First-principles data

HSE06 hybrid DFT predicts that Li5CoSeO2 (P4/mmm) has a maximum local spin moment of 1.920 Bohr magnetons. DFT-LDA predicts that Ag2PdO2 (Immm) (biaxially strained by -1% in the (010) plane) has a strain-induced change in total energy of 1.693 meV atom⁻¹ and a mean in-plane stress (negative in compression) of -2.225 GPa. PET-OMat-S (machine-learned potential) gives In2Al5As4P3 (R3m) an incompressibility of 66 GPa. DD-RSH-CAM gives C2H18CdN2O12S2 (P-1) (biaxially strained by +0.8% in the (001) plane) a calculated direct band gap of 9.996 eV. rVV10 predicts that C4Cl3CoO4Sn (R3) has an atomic volume of 20 Å³/atom. DFT (PBEsol) predicts that Hf3TiIr6 (Amm2) has an E_form of -0.7 eV/atom. PET-OMat-S (machine-learned potential) predicts that Sb2Te3 (I41md) has an atomic volume of 38 Å³/atom. Experiment gives Sb2Te3 (R-3m) a volume of 31.97 Å³/atom (302 K, diffraction). MACE-MPA-0+D3(BJ) (machine-learned potential) predicts that orthorhombic WSnO4 (+3.6% shear deformation between [010] and [001]) has a strain-induced change in total energy of 2.295 meV atom⁻¹ and a shear stress τ of 1.440 GPa. PBEsol+DMFT predicts that PdNi2 (C2/m) has a largest paramagnetic-state d-shell local moment at long times of 0.483 Bohr magnetons, a largest equal-time local magnetic moment of any d shell of 1.047 Bohr magnetons and a quasiparticle mass renormalization of 2.668. evGW@r2SCAN gives CaTeO3 (P21/c) a calculated band gap of 5.6 eV. CHGNet 0.3.0 (machine-learned potential) predicts that a nanosheet of ZrSiTe (uniaxial ε = +1% along the shortest lattice translation) has a lowest zone-center optical phonon frequency (negative if imaginary) of 33.42 cm-1. rVV10 gives 1T-VSe2 (P-3m1) (at 0.5 GPa) an atomic volume of 21 Å³/atom. sX-LDA predicts that ZrSi3C4 (Amm2) has a calculated band gap of 1.4 eV. r2SCAN meta-GGA predicts that VPtPdCu (F-43m) has a mass per unit volume of 12.55 g/cm3, an average nearest-neighbor distance ⟨dNN⟩ of 2.615 Å, a cell length a of 6.039 Å and an average distance from the V site to its 8 nearest neighbors of 2.615 Å. DFT (PBEsol) gives ζ-MnZn13 a net magnetization of 0.1 μ_B/atom. DFT (PBEsol) predicts that Lu2CN2O2 (P-3m1) has an atomic volume of 13 Å³/atom.